DFT results

Formula; Symmetry; Theory; net magnetic moment μ [μB/atom]; lab value
NbCo2Zn; I4/mmm, No. 139; r²SCAN; 0.00; -
La2MgO4; I4/m, No. 87; r2SCAN+U; 0.00; -
TlSiTe2; Pbam, No. 55; r²SCAN; 0.00; -
BaFeO3; I4/mmm, No. 139; r²SCAN; 0.80; BaFeO3 (cubic perovskite, Pm-3m): saturation moment per atom = 0.7 μB (powder, in a saturating field, magnetisation)